{"compound": "CsZnScF6", "space_group": "P312", "method": "SCAN+rVV10", "volume [Å³ per atom]": 18}
{"compound": "wurtzite CdTe", "space_group": "P63mc, #186", "experimental value": "CdTe (F-43m): volume 34.01 Å³/atom (diffraction)", "method": "SevenNet-l3i5 (machine-learned potential)", "volume [Å³ per atom]": 36}
{"compound": "Cd3SSe2", "space_group": "P31m, #157", "method": "hybrid DFT (HSE06)", "volume [Å³ per atom]": 28}
{"compound": "ordered Mg0.25Zn0.25Cd0.5S0.5Se0.5", "space_group": "Pm, #6", "method": "PBEsol+U", "volume [Å³ per atom]": 24}
{"compound": "RbScO2", "space_group": "P63/mmc, #194", "experimental value": "volume 14.63 Å³/atom (diffraction)", "method": "DFT (r2SCAN)", "volume [Å³ per atom]": 15}
{"compound": "BiAlO2S", "space_group": "P4mm, #99", "method": "LAK", "volume [Å³ per atom]": 16}
{"compound": "P2O", "space_group": "Pnma", "method": "rVV10", "volume [Å³ per atom]": 16}
{"compound": "K2OsO2BrCl3", "space_group": "Fmm2, #42", "method": "MACE-MPA-0+D3(BJ) (machine-learned potential)", "volume [Å³ per atom]": 26}